Computed values

PBE gives wurtzite AlN (space group P63mc) a shear modulus (Hill average) of 121.4 GPa, a Young's modulus (Hill average) of 301.5 GPa, an elastic constant C11 of 375.3 GPa, an elastic constant C12 of 127.8 GPa and an elastic constant C13 of 97.58 GPa. When it is measured, the shear modulus is 126 GPa (ceramic, hot-pressed), the Young's modulus is 320 GPa (295 K, ultrasonic pulse-echo overlap), the C11 is 410 GPa, the C12 is 140 GPa (hexagonal, single crystal, extracted by fitting measured SAW data, surface acoustic wave velocities) and the C13 is 98.9 GPa (single crystal, ultrasonic pulse-echo).
MACE-MPA-0 (machine-learned potential) predicts that rock-salt BaTe (space group Fm-3m, cubic) has a shear modulus (Hill average) of 18.90 GPa, a Young's modulus (Hill average) of 47.07 GPa, an elastic constant C11 of 72.75 GPa, an elastic constant C12 of 9.84 GPa, an elastic constant C44 of 13.26 GPa and a Poisson's ratio (Hill average) of 0.245.
PET-OMat-S (machine-learned potential) predicts that AgCo (space group P-6m2, hexagonal) has a shear modulus (Hill average) of 43.21 GPa, a Young's modulus (Hill average) of 116.2 GPa, an elastic constant C11 of 205.7 GPa, an elastic constant C12 of 119.2 GPa, an elastic constant C13 of 69.20 GPa and an elastic constant C33 of 203.1 GPa.
PET-OMAD-S (machine-learned potential) predicts that bcc Nb has a shear modulus (Hill average) of 22.19 GPa, a Young's modulus (Hill average) of 63.39 GPa, an elastic constant C11 of 196.3 GPa, an elastic constant C12 of 123.0 GPa, an elastic constant C44 of 15.66 GPa and a Poisson's ratio (Hill average) of 0.428. As measured, it has a shear modulus of 37.27 GPa (bcc), a Young's modulus of 104.9 GPa (bcc, polycrystal, 298 K), a C11 of 242 GPa (bcc), a C12 of 135 GPa (single crystal, 300 K), a C44 of 29.3 GPa (single crystal, 298 K) and a Poisson's ratio of 0.4 (bcc, polycrystal, from sound speeds, textured <110> along BD).
PBEsol gives GaIn5As5Sb (space group P3m1, trigonal) a shear modulus (Hill average) of 25.42 GPa, a Young's modulus (Hill average) of 65.88 GPa, an elastic constant C11 of 88.99 GPa, an elastic constant C12 of 39.08 GPa, an elastic constant C13 of 29.55 GPa and an elastic constant C33 of 110.2 GPa.
PET-OMAD-S (machine-learned potential) predicts that Ta2Nb2TiC5 (space group Cm) has a shear modulus (Hill average) of 152.8 GPa, a Young's modulus (Hill average) of 387.6 GPa, a Poisson's ratio (Hill average) of 0.268, a longitudinal speed of sound in a polycrystal of 6.913 km/s, a transverse speed of sound in a polycrystal of 3.890 km/s and an elastic Debye temperature of 583.3 K.
PET-OMat-S (machine-learned potential) gives Al2CuRh (space group P4/mmm, tetragonal) a shear modulus (Hill average) of 54.13 GPa, a Young's modulus (Hill average) of 144.6 GPa, an elastic constant C11 of 177.8 GPa, an elastic constant C12 of 128.1 GPa, an elastic constant C13 of 133.2 GPa and an elastic constant C33 of 176.5 GPa.
SevenNet-l3i5 (machine-learned potential) gives B1 InAs a shear modulus (Hill average) of 21.51 GPa, a Young's modulus (Hill average) of 57.44 GPa, an elastic constant C11 of 103.1 GPa, an elastic constant C12 of 35.47 GPa, an elastic constant C44 of 15.76 GPa and a Poisson's ratio (Hill average) of 0.335. Measurements on InAs (F-43m) find a shear modulus of 28 GPa, a Young's modulus of 76 GPa (polycrystal) and a Poisson's ratio of 0.3.
PBEsol gives TiRb4Se4 (space group P-43m, cubic) a shear modulus (Hill average) of 7.56 GPa, a Young's modulus (Hill average) of 19.47 GPa, an elastic constant C11 of 30.54 GPa, an elastic constant C12 of 7.66 GPa and an elastic constant C44 of 5.69 GPa.
PET-OMat-S (machine-learned potential) predicts that GaAs (space group P63/mmc, hexagonal) has a shear modulus (Hill average) of 11.59 GPa, a Young's modulus (Hill average) of 33.05 GPa, an energy relative to the zinc blende structure of 332.2 meV/atom, a Poisson's ratio (Hill average) of 0.425, a longitudinal speed of sound in a polycrystal of 3.826 km/s and a transverse speed of sound in a polycrystal of 1.379 km/s. Measurements on GaAs (F-43m) find a shear modulus of 47 GPa (polycrystal, 298 K), a Young's modulus of 116 GPa, a longitudinal speed of sound of 5.24 km/s and a transverse speed of sound of 3.35 km/s (single crystal, 300 K, piezoelectrically active shear mode). Measurements on GaAs (sphalerite, F-43m) find a Poisson's ratio of 0.29.
MEAM (force field) predicts that PdCo6 (space group P-3m1, trigonal) has a shear modulus (Hill average) of 90.20 GPa, a Young's modulus (Hill average) of 236.9 GPa, an elastic constant C11 of 333.2 GPa, an elastic constant C12 of 153.0 GPa, an elastic constant C13 of 142.1 GPa and an elastic constant C33 of 366.4 GPa.
PBEsol gives trigonal Te (space group P3121) (remark: doubtful) a shear modulus (Hill average) of 23.47 GPa, a Young's modulus (Hill average) of 58.00 GPa, an elastic constant C11 of 53.83 GPa, an elastic constant C12 of 13.10 GPa, an elastic constant C13 of 33.74 GPa and an elastic constant C33 of 88.36 GPa. In experiments on Te (P3121), the shear modulus is 16.7 GPa (polycrystal, 298 K), the Young's modulus is 41.2 GPa (A8), the C11 is 33 GPa, the C12 is 8.6 GPa (trigonal, single crystal, constant electric field), the C13 is 25.7 GPa (trigonal, single crystal, 298 K) and the C33 is 71 GPa (single crystal).
PET-OMat-S (machine-learned potential) predicts that LaZn2SnAs (space group P4/nmm) has a shear modulus (Hill average) of 7.40 GPa, a Young's modulus (Hill average) of 21.35 GPa, an elastic constant C11 of 72.38 GPa, an elastic constant C12 of 67.18 GPa, an elastic constant C13 of 46.44 GPa and an elastic constant C33 of 87.48 GPa.
PBE predicts that In6P5As (space group C222, orthorhombic) has a shear modulus (Hill average) of 30.18 GPa, a Young's modulus (Hill average) of 77.07 GPa, a Poisson's ratio (Hill average) of 0.277, a Vickers hardness (empirical estimate) of 4.557 GPa and a longitudinal speed of sound in a polycrystal of 4.553 km/s.
MACE-MPA-0 (machine-learned potential) predicts that C15 Au2Na has a shear modulus (Hill average) of 21.82 GPa, a Young's modulus (Hill average) of 58.10 GPa, an elastic constant C11 of 77.55 GPa, an elastic constant C12 of 47.50 GPa, an elastic constant C44 of 28.01 GPa and a Poisson's ratio (Hill average) of 0.332.
PET-OMAD-S (machine-learned potential) predicts that ZnYLiP2 (space group Pmmm, orthorhombic) has a shear modulus (Hill average) of 43.72 GPa, a Young's modulus (Hill average) of 111.0 GPa, a Poisson's ratio (Hill average) of 0.270, a longitudinal speed of sound in a polycrystal of 5.510 km/s, a transverse speed of sound in a polycrystal of 3.093 km/s and an elastic Debye temperature of 404.8 K.